Simulation summary

compound, symmetry, case, method, remark, result, measured
laitakarite (Bi4Se3), R-3m, "C substituting for Se (3-fold site), 1 in 12", r2SCAN+D3(BJ), -, substitution energy E_sub 4.66 eV, -
Hf₂Ti₄In₂C, I4/mmm, "neutral Hf interstitial, 36-atom cell", DFT-PBEsol, -, density of states N(E) averaged over approximately EF ± 0.4 eV 0.930 states/eV per atom, -
Ba2Al4Si3Ge, C222, "Sb substituting for Si (5-fold site), 1 in 9", SevenNet-0 (machine-learned potential), doubtful: it relaxed to a cell whose proportions differ from the given one's by over 8%, substitution energy E_sub -0.19 eV, -
InSbTe2, R-3m, "(10-10) surface, 5.1 Å film", DFT-HSE06, -, calculated Eg 0.00 eV, -
In₅PAsSb₃, Imm2, "(010) facet, 8.9 Å film", optPBE-vdW, doubtful: it includes the strain energy of another functional's geometry, γ_surf 0.47 J/m^2, -
WVS₃Se, Imm2, "Cl on the S site (site 2 of 3), 1 in 12", r2SCAN+D3(BJ), -, density of states N(E) averaged over approximately EF ± 0.4 eV 0.178 states/eV per atom; spin polarization around the Fermi energy -50.37 %; total spin magnetic moment of the cell 2.909 μB; highest spin magnetic moment among all atomic sites 0.907 μB, -
AgAuB2O4, C2, -, HSE06+D3, doubtful: the cell and its end members may not have kept one structure, alloy formation enthalpy from the C2/c parent compounds AgBO₂ and AuBO₂ -18.82 meV per atom, -
SmPtSn, P-62m, -, DFT-HSE06, -, density of states N(E) averaged over approximately EF ± 0.4 eV 0.573 states/eV per atom; spin polarization around the Fermi energy 57.54 %; highest spin magnetic moment among all atomic sites 5.221 μB, -
BaMgAu, -, "(101)-oriented film, about 12 Å thick (on the ordered crystal's own axes), with Cu for the outermost Au", DFT-HSE06, -, calculated Eg 0.00 eV, -
K₃H₂F, Immm, "(100) facet, 7.7 Å film", DFT-HSE06, -, ionization potential (IP) 4.13 eV, -
SnPt2Se6, P-31m, -, HSEsol, -, conduction-band effective mass 0.55 m_0, -
Ge₅Si₇, P2, "neutral interstitial Li, 48-atom cell, Ge-rich", DFT-r2SCAN, -, defect formation enthalpy ΔHf 0.30 eV, -
WPd12, Im-3, -, r2SCAN+SOC, -, density of states N(E) averaged over approximately EF ± 0.4 eV 1.069 states/eV per atom, -
Mg3Y3Cu2Zn, P31m, "Fe substituting for Cu, 1 in 6", DFT-PBEsol, -, substitution energy E_sub 0.87 eV, -
Rb₄IBr₃F₄, Amm2, -, DFT-r2SCAN, -, enthalpy of formation -2.03 eV atom⁻¹, -
Fe₄Co₃NiB₄, Amm2, "neutral Co vacancy (next to 4 B, 4 Co, 4 Fe and 3 Ni), 36-atom cell", r2SCAN+rVV10, -, density of states N(E) averaged over approximately EF ± 0.4 eV 0.545 states/eV per atom; spin polarization around the Fermi energy -52.47 %; total spin magnetic moment of the cell 39.97 μB; highest spin magnetic moment among all atomic sites 2.596 μB, -
NbWMo₁₄, P4/mmm, "neutral interstitial H, 32-atom cell, from the pure elements", rev-vdW-DF2, doubtful: it includes the strain energy of another functional's geometry, defect formation enthalpy ΔHf 0.58 eV, -
CsHgInCl₆, P312, "(11-20) facet, 10.1 Å film", HISS, -, ionization potential (IP) 8.85 eV, -
HfZrAg2, -, "(110) film, about 7 Å thick", DFT-HSE06, -, density of states N(E) averaged over approximately EF ± 0.2 eV 0.613 states/eV per atom, -
YB₂C, Pbam, "(010) facet, 3.4 Å film", MS-PBEl, -, density of states N(E) averaged over approximately EF ± 0.2 eV 0.449 states/eV per atom, -
Ba₂In₂O₅, Ima2, "Cd on the In site (6-fold site), 1 in 8", DFT-HSE06, -, calculated largest energy gap near the Fermi level 1.942 eV; calculated energy separation between the highest filled and lowest empty states 0.000 eV, "Ba2In2O5 (Ima2): optical gap 2.94 eV (at an unstated temperature, by diffuse reflectance spectroscopy, on a polycrystal)"
HfPd2In, P4/mmm, "Mg substituting for In, under +1.6% of biaxial strain in the (001) plane (on the ordered crystal's own axes), 1 in 8", DFT-PBEsol, -, substitution energy E_sub -0.22 eV, -
TiCo₂Al₃, P4/mmm, "(110) facet, 4.0 Å film", DFT-PBEsol, doubtful, workfunction 4.46 eV, -
CaCoNi₂Ga₄, R-3m, "(11-20) facet, 6.0 Å film", MACE-MPA-0 (machine-learned potential), -, γ_surf 1.07 J/m^2, -